Computed values

We ran HSE06 on GaRh7 (Fm-3m) (remark: without LO-TO splitting) and found that its ω_max(Γ) is 272 cm^-1. When BrCCuO (Pmn21) is calculated with HSE06+D3, the theoretical direct gap Eg,dir is 4.021 eV. We ran PBEsol on ZnZr5 (P-62m) and found that its enthalpy of formation is 0.0 eV/atom. When AgIO3 (R3m) is calculated with r²SCAN+D4, the lowest q = 0 optical phonon frequency ν_opt (minus sign if imaginary) is -87.20 cm^-1, the average high-frequency dielectric constant is 4.242, the n∞ (orientational average) is 2.060 and the birefringence Δn (ne − no) is -0.164. We ran PET-OMat-S (machine-learned potential) on Co2LiSn (Fm-3m) and found that its enthalpy of formation is 0.0 eV/atom. We ran rVV10 on GaSiTe3 (C2/m) and found that its volume per atom is 30 Å³/atom. When Mg3STe2 (Imm2) is calculated with HSE06, the lowest q = 0 optical phonon frequency ν_opt (minus sign if imaginary) is 56.36 cm^-1. Measurements on MgSe (Fm-3m) find a bulk modulus of 62.8 GPa (powder, energy-dispersive X-ray diffraction under pressure). We ran PBEsol on MgSe (R3m) and found that its B0 is 48 GPa. When Br3Cl2Cs2OTa (Fmm2) is calculated with LDA, the orientationally averaged effective hole mass (harmonic average) is 0.840 m₀ and the alloy formation enthalpy from the I4mm parent compounds Cs2TaOCl5 and Cs2TaOBr5 is 1.612 meV atom⁻¹. We ran PBEsol on O2Si (P21/c) ((001) plane strained biaxially by -1.6%) and found that its strain energy is 0.307 meV atom⁻¹ and its mean in-plane stress σ∥ (positive = tensile) is -0.314 GPa. When CoIn2Cu (P4/mmm) is calculated with r²SCAN (remark: not the ground state), the theoretical VBM–CBM gap is 0.0 eV. When GaIrRuV (F-43m) is calculated with LDA, the lowest q = 0 optical phonon frequency ν_opt (minus sign if imaginary) is 171.7 cm^-1.